Simulation summary

revPBE gives C15 HfZn2 an enthalpy of formation of -0.20 eV atom⁻¹.
r2SCAN0 predicts that monoclinic Na7Co2O6 (C2/c) has a calculated band gap of 3.31 eV.
revPBE gives baghdadite (Ca3ZrSi2O9) a lattice parameter along the a axis of 7.492 angstrom, a cell parameter along the b axis of 10.392 angstrom, a c-axis lattice parameter of 10.598 angstrom and a ∠(a, c) of 91.28 deg.
revTPSS gives trigonal CaZn2N2 (P-3m1) a cell volume per atom of 12.3 Å³/atom.
When LuIr (Pm-3m) is measured, the formation enthalpy is -171 kJ/mol (298 K, high temperature calorimetry). BEEF-vdW, with its ensemble's spread predicts that B2 LuIr (Pm-3m) has an enthalpy of formation of -0.92 eV atom⁻¹.
In experiments on UN (Fm-3m), the formation enthalpy is -68.5 kcal/mol (rock-salt (B1), 298 K). DFT (PBEsol) predicts that cubic UN (Fm-3m) has an enthalpy of formation of -1.34 eV atom⁻¹.
In experiments on Li2IrO3 (C2/m), the highest zone-centre phonon is 640 cm⁻¹ (powder, micro-Raman). RPBE predicts that α-Li2IrO3 (C2/m) (remark: without LO-TO splitting) has a highest phonon wavenumber at q = 0 (without LO–TO splitting) of 634 cm-1.
MS2 gives HoMnO3 (P63cm) a B_0 of 174 GPa.
optB88-vdW predicts that monoclinic KYbSiS4 (P2_1) has an enthalpy of formation of -1.36 eV atom⁻¹.
In experiments on HgIn2Te4 (I-4), the band gap is 0.86 eV (defect chalcopyrite, 298 K, structure assignment uncertain). revPBE gives defect chalcopyrite HgIn2Te4 a calculated band gap of 0.59 eV.
In the lab, RuAl (Pm-3m) shows a = 2.992 Å (diffraction). optB86b-vdW predicts that B2 RuAl (Pm-3m) has a lattice parameter along the a axis of 2.990 angstrom.
RPBE gives trigonal Mn2ZnAs2 (P-3m1) an enthalpy of formation of -0.03 eV atom⁻¹.
As measured, BiCuOSe (P4/nmm) has a = 3.93, c = 8.932 Å (293 K, neutron powder diffraction). HSEsol predicts that tetragonal BiCuOSe (P4/nmm) has a lattice parameter along the a axis of 3.878 angstrom and a c-axis lattice parameter of 8.888 angstrom.
Experimentally, Ti5Si3 (P63/mcm) has a formation enthalpy of -579.5 kJ/mol (hexagonal, 298 K). RPA gives hexagonal Ti5Si3 (P6_3/mcm) (at the r2SCAN geometry) (remark: from hcp Ti) an enthalpy of formation of -0.73 eV atom⁻¹.
In experiments on Ti3Ir (Pm-3n), the Debye temperature is 239 K (polycrystal, calorimetric, T³ term of the low-temperature heat capacity). AM05 predicts that A15 Ti3Ir (Pm-3n) has a longitudinal velocity of sound of 4.64 km/s, a transverse elastic wave velocity of 1.22 km/s and a T_D of 167 K.
AM05 predicts that hexagonal Ce3Ga3Ge2O10S3 (P-62c) has a μ_spin(Ce) of 0.90 Bohr magnetons.
In experiments on BP (F-43m), the C44 is 160 GPa (293 K). vdW-DF-cx predicts that zinc-blende BP (F-43m) has an elastic stiffness constant C33 of 339 GPa, an elastic stiffness constant C44 of 185 GPa and an elastic stiffness constant C66 of 185 GPa.
DFT (PBEsol) gives Mn2O3 (Pbca) a net magnetization of 0.08 μB per atom.
Experiment gives CsYHgSe3 (Cmcm) a band gap of 2.54 eV (single crystal, (001) face, single-crystal optical absorption). mTASK gives orthorhombic CsYHgSe3 (Cmcm) (based on the r²SCAN-rVV10 crystal structure) a calculated band gap of 2.66 eV.
In experiments on Nb3Au (Pm-3n), the Debye temperature is 280 K (A15, calorimetric). DFT (PBEsol) predicts that Nb3Au (Pm-3n) has a longitudinal velocity of sound of 5.08 km/s, a transverse elastic wave velocity of 2.47 km/s and a T_D of 311 K.
Experiment gives Tl6SeI4 (P4/mnc) a volume of 37.04 Å³/atom (diffraction). hybrid DFT (HSE06) predicts that tetragonal Tl6SeI4 (P4/mnc) has a cell volume per atom of 40.9 Å³/atom.
As measured, K2Se (Fm-3m) has a formation enthalpy of -373 kJ/mol (CaF2 structure (C1), 298 K). PBE+D3 gives antifluorite K2Se an enthalpy of formation of -1.14 eV atom⁻¹.
When Sb (R-3m) is measured, the bulk modulus is 42 GPa (trigonal). optB86b-vdW, Reuss's bound, as under hydrostatic pressure predicts that rhombohedral Sb (R-3m) has a B_0 of 37 GPa.
Measurements on Tl2TeI6 (P21/c) find an optical gap of 1.47 eV (optical). DD-r2SCANH with spin-orbit coupling predicts that monoclinic Tl2TeI6 (P2_1/c) (based on the r²SCAN-rVV10 crystal structure) has a calculated smallest direct gap of 2.18 eV.